Simulation summary

Within PET-OMat-S+D3(BJ) (machine-learned potential), Hf₂Se₈SnZr (space group No. 156) is found to have an elastic constant C44 of 13.94 GPa and a Poisson's ratio (Hill average) of 0.233. Within Stillinger-Weber (force field), Cd₅HgS₄Se₂ (space group No. 156) is found to have an elastic constant C44 of 31.86 GPa, a Poisson's ratio (Hill average) of 0.256, a longitudinal speed of sound in a polycrystal of 4.338 km/s, a transverse speed of sound in a polycrystal of 2.484 km/s and an elastic Debye temperature of 278.1 K. Cd₃HgSTe₃ (space group No. 156) was studied in MACE-MPA-0 (machine-learned potential), where its elastic constant C44 equals 10.32 GPa, its Poisson's ratio (Hill average) equals 0.344, its longitudinal speed of sound in a polycrystal equals 2.996 km/s, its transverse speed of sound in a polycrystal equals 1.459 km/s and its elastic Debye temperature equals 150.4 K. Within MACE-MPA-0 (machine-learned potential), Nb3Ru2Mo4 (space group P-3m1) is found to have an elastic constant C44 of 84.30 GPa, a Poisson's ratio (Hill average) of 0.373, a longitudinal speed of sound in a polycrystal of 6.165 km/s, a transverse speed of sound in a polycrystal of 2.778 km/s and an elastic Debye temperature of 369.4 K. P₂PdW (space group No. 194) was studied in PET-OMat-S (machine-learned potential), where its elastic constant C44 equals 77.72 GPa, its Poisson's ratio (Hill average) equals 0.334, its longitudinal speed of sound in a polycrystal equals 5.120 km/s, its transverse speed of sound in a polycrystal equals 2.556 km/s and its elastic Debye temperature equals 343.2 K. AuCdNiSr (space group No. 160) was studied in MACE-MPA-0 (machine-learned potential), where its elastic constant C44 equals 15.46 GPa, its Poisson's ratio (Hill average) equals 0.318, its longitudinal speed of sound in a polycrystal equals 3.057 km/s, its transverse speed of sound in a polycrystal equals 1.580 km/s and its elastic Debye temperature equals 181.9 K. CaLa2SnO6 (space group R3) was studied in MACE-MPA-0 (machine-learned potential), where its elastic constant C44 equals 51.60 GPa, its Poisson's ratio (Hill average) equals 0.279, its longitudinal speed of sound in a polycrystal equals 5.342 km/s, its transverse speed of sound in a polycrystal equals 2.960 km/s and its elastic Debye temperature equals 396.1 K. Within DFT (PBEsol), GaO₃Pb (space group No. 162) is found to have an elastic constant C44 of 10.71 GPa, a Poisson's ratio (Hill average) of 0.342, a longitudinal speed of sound in a polycrystal of 3.991 km/s, a transverse speed of sound in a polycrystal of 1.958 km/s and an elastic Debye temperature of 260.1 K. Within SevenNet-l3i5 (machine-learned potential), BBr₂MgNaO₃Zn (space group No. 146) is found to have an elastic constant C44 of 5.44 GPa, a Poisson's ratio (Hill average) of 0.317, a longitudinal speed of sound in a polycrystal of 3.998 km/s, a transverse speed of sound in a polycrystal of 2.071 km/s and an elastic Debye temperature of 246.4 K. Cd₃Hg₂S₄Te (space group No. 160) was studied in DFT (PBEsol), where its elastic constant C44 equals 12.76 GPa, its Poisson's ratio (Hill average) equals 0.375, its longitudinal speed of sound in a polycrystal equals 3.490 km/s, its transverse speed of sound in a polycrystal equals 1.562 km/s and its elastic Debye temperature equals 175.7 K. Cu₂Mo₃ (space group No. 139) was studied in SevenNet-l3i5 (machine-learned potential) (remark: doubtful: it relaxed to a cell whose proportions differ from the given one's by over 8%), where its elastic constant C44 equals 86.91 GPa, its Poisson's ratio (Hill average) equals 0.381, its longitudinal speed of sound in a polycrystal equals 5.565 km/s, its transverse speed of sound in a polycrystal equals 2.437 km/s and its elastic Debye temperature equals 334.9 K. Zn7S4Se3 (space group R3m) was studied in PET-OMat-S (machine-learned potential), where its elastic constant C44 equals 26.18 GPa, its Poisson's ratio (Hill average) equals 0.290, its longitudinal speed of sound in a polycrystal equals 4.784 km/s, its transverse speed of sound in a polycrystal equals 2.604 km/s and its elastic Debye temperature equals 310.3 K. silver indium telluride (space group No. 160) was studied in MACE-MPA-0 (machine-learned potential), where its elastic constant C44 equals 4.63 GPa, its Poisson's ratio (Hill average) equals 0.402, its longitudinal speed of sound in a polycrystal equals 2.791 km/s, its transverse speed of sound in a polycrystal equals 1.130 km/s and its elastic Debye temperature equals 116.2 K. As measured, AgInTe2 (I-42d) has a longitudinal speed of sound of 3.125 km/s (polycrystal, 295 K, ultrasonic pulse-echo), a transverse speed of sound of 1.5 km/s (at room temperature, by ultrasonic pulse-echo, on a polycrystal) and a Debye temperature of 156 K (calorimetric, low-temperature heat capacity). LiNbO3-type magnesium titanate was studied in PET-OMAD-S+D3(BJ) (machine-learned potential), where its elastic constant C44 equals 78.36 GPa, its Poisson's ratio (Hill average) equals 0.296, its longitudinal speed of sound in a polycrystal equals 8.518 km/s, its transverse speed of sound in a polycrystal equals 4.588 km/s and its elastic Debye temperature equals 709.7 K. Experimentally, MgTiO3 (R-3) has a Debye temperature of 687 K (from elastic constants, from the density and sound velocities measured by Liebermann). Experimentally, MgTiO3 (ilmenite structure, R-3) has a longitudinal speed of sound of 8.38 km/s (polycrystal) and a transverse speed of sound of 4.49 km/s (polycrystal). BaSc₂Se₅Zn (space group No. 140) was studied in DFT (PBEsol), where its elastic constant C44 equals 26.21 GPa, its Poisson's ratio (Hill average) equals 0.314, its longitudinal speed of sound in a polycrystal equals 4.212 km/s, its transverse speed of sound in a polycrystal equals 2.193 km/s and its elastic Debye temperature equals 258.9 K. Within PET-OMat-S (machine-learned potential), Ag₂Cl₆PbSr (space group No. 148) is found to have an elastic constant C44 of 6.28 GPa, a Poisson's ratio (Hill average) of 0.400, a longitudinal speed of sound in a polycrystal of 2.850 km/s, a transverse speed of sound in a polycrystal of 1.163 km/s and an elastic Debye temperature of 125.8 K.